Calculated properties

| Formula | Space group | Case | measured | Method | Remark | Result |
|---|---|---|---|---|---|---|
| ZrMo2N3 | P6322, no. 182 | - | - | PET-OMat-S (machine-learned potential) | - | arithmetic mean of the Voigt and Reuss shear moduli 151.5 GPa; isotropic Young's modulus in the Voigt–Reuss–Hill (VRH) scheme 386.9 GPa; C11 410.1 GPa; C12 196.8 GPa; C13 203.0 GPa; C33 624.1 GPa |
| Pb3ZrHf2O9 | Amm2 | - | - | DFT-PBE | - | formation energy per atom -2.58 eV per atom |
| Rb2PbSnI6 | P4/mmm | - | - | DFT-PBE | - | density 4.106 g/cm3; average nearest-neighbor distance 3.409 angstrom; lattice parameter a 6.337 angstrom; unit-cell edge length c 12.67 angstrom; ⟨dNN⟩ (Rb site, 12-fold coordination) 4.481 angstrom |
| Al4SbP3 | P-43m | -1% uniaxial strain along [001] | - | AM05 | - | minimum optical phonon frequency ω_min at the Γ point (imaginary modes negative) 96.73 1/cm |
| Sn2Al | I4/mmm | - | - | DFT-PBE | - | N(E) within ~0.2 eV of EF 0.573 states/eV per atom |
| MgI2 | R-3m, no. 166 | -2.4% isotropic strain within the (0001) plane | unstrained MgI2 (P-3m1): volume = 34.18 Å³/atom (150 K, diffraction) | SevenNet-l3i5+D3(BJ) (machine-learned potential) | - | atomic volume 32.7 Å3/atom |
| HfZrO4 | I41/a | +0.5% uniaxial strain along [001] | - | optB88-vdW | doubtful | directional harmonic mean hole mass ⟨1/mh*⟩⁻¹ 1.253 mₑ |
| CdPbSSe | R3m | +1.5% biaxial strain in the (11-20) plane | - | DFT-PBEsol | - | lattice parameter a 4.107 angstrom; unit-cell edge length c 20.22 angstrom; density 7.374 g/cm3; average nearest-neighbor distance 2.810 angstrom; smallest first-neighbour distance of lead 2.971 angstrom; d_max from Pb to its first coordination shell 3.026 angstrom |
| MnCo3O6 | Cmmm, no. 65 | - | - | PBE+U | - | atomic volume 9.6 Å3/atom |
| NbTaN2 | P-6m2 | - | - | MACE-MPA-0 (machine-learned potential) | - | formation energy per atom -1.09 eV per atom |
| La5Fe2Al3 | Cmcm, no. 63 | - | - | DFT-PBE | - | lattice parameter a 14.41 angstrom; unit-cell edge length b 6.769 angstrom; unit-cell edge length c 10.59 angstrom |
| NaLiMg2Pd2H6 | P-3m1, no. 164 | - | - | DFT-PBE | - | N(E) within ~0.4 eV of EF 0.128 states/eV per atom |
| LaLuAl2O6 | P4/mmm, no. 123 | - | - | DFT-PBE | doubtful | directional harmonic mean hole mass ⟨1/mh*⟩⁻¹ 0.883 mₑ |
| Cu2GaAlO4 | Pnnm, no. 58 | -3% isotropic strain within the (001) plane | - | DFT-PBEsol | - | d_max from Ga to its first coordination shell 1.968 angstrom; out-of-plane strain normal to (001) 2.386 % |
| TmEuAu8B2 | P6/mmm, no. 191 | - | - | PBE+U | - | formation energy per atom -0.14 eV per atom |
| HfTi5N6 | P2/m, no. 10 | - | - | DFT (LDA) | - | calculated energy gap 0.00 eV |